{"compound": "ZrPd2O6", "space_group": "P-31m", "method": "r2SCAN", "lowest ω_opt(Γ) (< 0 if imaginary) [cm-1]": 196.7, "one-third of the trace of the high-frequency dielectric tensor": 8.739, "orientationally averaged refractive index in the long-wavelength limit": 2.956}
{"compound": "RaBe2AsP", "space_group": "Cmcm", "method": "LDA", "remark": "doubtful: the gap is so narrow that the bands may be inverted", "me* [m_0]": 0.50}
{"compound": "Cs2SrPb2Se4", "space_group": "C2/m", "method": "LDA", "V/N [Å³ per atom]": 33.7}
{"compound": "FePd3", "space_group": "P4/mmm", "method": "PBEsol+SOC", "net magnetic moment μ [μB per atom]": 0.00, "expt.": "FePd3 (Cu3Au type, Pm-3m): saturation moment per atom 1 μB (approximate value)"}
{"compound": "BaZrAs2O8", "space_group": "C2/m", "method": "HSE12+SOC", "calculated VBM–CBM gap [eV]": 6.37}
{"compound": "B2 VRu", "space_group": "Pm-3m", "method": "LDA", "V/N [Å³ per atom]": 12.8, "expt.": "volume 13.37 Å³/atom (diffraction)"}
{"compound": "scandium orthovanadate", "space_group": "P2/c", "method": "HSE06", "calculated VBM–CBM gap [eV]": 3.38, "expt.": "ScVO4 (I41/amd): optical gap 3.49 eV (77 K, lowest band of the luminescence excitation spectrum)"}
{"compound": "ZnSc2Hf", "space_group": "P4/mmm", "method": "r2SCAN", "volumetric mass density [g/cm3]": 6.627, "average nearest-neighbor distance [Å]": 2.979, "a-axis lattice constant [Å]": 3.211, "lattice parameter c [Å]": 8.112, "mean Zn-site bond distance (CN = 12) [Å]": 3.010}
{"compound": "PtSeSO8", "space_group": "Cm", "system": "+0.8% (010) biaxial strain", "method": "PET-OMat-S+D3(BJ) (machine-learned potential)", "lowest ω_opt(Γ) (< 0 if imaginary) [cm-1]": 63.37}
{"compound": "ordered In0.8Ga0.2As", "space_group": "Imm2", "method": "vdW-DF3-opt2", "remark": "doubtful: it includes the strain energy of another functional's geometry", "formation energy from the elements [eV per atom]": -0.20}
{"compound": "chalcopyrite copper indium ditelluride", "system": "-2% axial strain in the [100] direction", "method": "PBEsol", "elastic strain energy [meV atom⁻¹]": 1.285, "uniaxial tensile stress (negative in compression) [GPa]": -0.678}
{"compound": "ZnWN2", "space_group": "P63mc", "method": "PBEsol", "remark": "without LO-TO splitting", "highest optical phonon frequency at Γ [cm-1]": 855}